Simulation summary

Q: What does PBEsol give for ScGa2AlO6 in R3 (+2.4% [0001] uniaxial strain)?
A: The V/N is 10.0 Å³/atom.

Task: estimate the MACE-MPA-0 (machine-learned potential) result for Hf5CrN6 in P4/mmm.
Answer: V/N 11.3 Å³/atom

Task: estimate the r²SCAN result for La2SSe2 in P-6m2 (-1.2% isotropic strain within the (10-10) plane).
Answer: V/N 34.5 Å³/atom

Task: estimate the PW91 result for CaIn in Pm-3m (-1% uniaxial strain along [111]).
Answer: V/N 29.0 Å³/atom

Q: What does PET-OMat-S (machine-learned potential) give for Mg2Pb3S4Se in Imm2?
A: The V/N is 24.2 Å³/atom.

Q: What does PET-OMat-S (machine-learned potential) give for HfNiGeSi in Pm?
A: The V/N is 15.7 Å³/atom.

Task: estimate the PBEsol+D3(BJ) result for Zn2PI in P3m1.
Answer: V/N 23.8 Å³/atom

Task: estimate the PET-MAD-S 1.6 (machine-learned potential) result for MgZn3S4 in P-43m (-1% biaxial strain in the (111) plane).
Answer: V/N 20.1 Å³/atom

Q: What does CHGNet 0.3.0 (machine-learned potential) give for sodium sulphide (Na2S) in P6_3/mmc (under an applied pressure of 2 GPa)?
A: The V/N is 19.2 Å³/atom.
Experiment gives Na2S (Fm-3m) at ambient pressure a volume of 23.39 Å³/atom (diffraction).

Task: estimate the GFN1-xTB (tight binding) result for WMoSe4 in P-6m2.
Answer: V/N 19.3 Å³/atom

Task: estimate the PET-OMat-S (machine-learned potential) result for Zn8SnSiGe2 in I4/mmm.
Answer: V/N 19.1 Å³/atom

Q: What does PBE give for ZrVC2 in P4/mmm (+1.5% isotropic strain within the (001) plane)?
A: The V/N is 11.4 Å³/atom.